Calculated properties

Within HSE06, B4CO4 (I-4) is found to have a calculated bandgap of 7.0 eV. Na2AcYTe2S2 (P2/m) was studied in r2SCAN+D3(BJ) (remark: doubtful), where its electron effective mass equals 0.51 m0. Ca2Pt3Cu (R-3m) was studied in PET-OMAD-S (machine-learned potential), where its ΔHf equals -0.8 eV atom⁻¹. Cs3KH4 (Pm-3m) was studied in r2SCAN+D3(BJ), where its ΔHf equals -0.3 eV atom⁻¹. Within r2SCAN+D3(BJ), hexagonal beta-CuCNS is found to have a V/N of 17 A^3/atom. As measured, CuCNS (Pbca) has a volume of 16.53 Å³/atom (diffraction). Within SG4, AgYAl4 (Immm) (on the lattice of MgYAl4) is found to have a near-Fermi-level density of states (DOS, window half-width ≈ 0.2 eV) of 0.435 states/eV per atom. CeIrCoO6 (P312) was studied in r2SCAN (remark: without LO-TO splitting), where its highest Γ-point phonon frequency equals 682 cm^-1. CaAl2Se4 (I-42m) was studied in r2SCAN, where its calculated minimum vertical band gap equals 2.519 eV.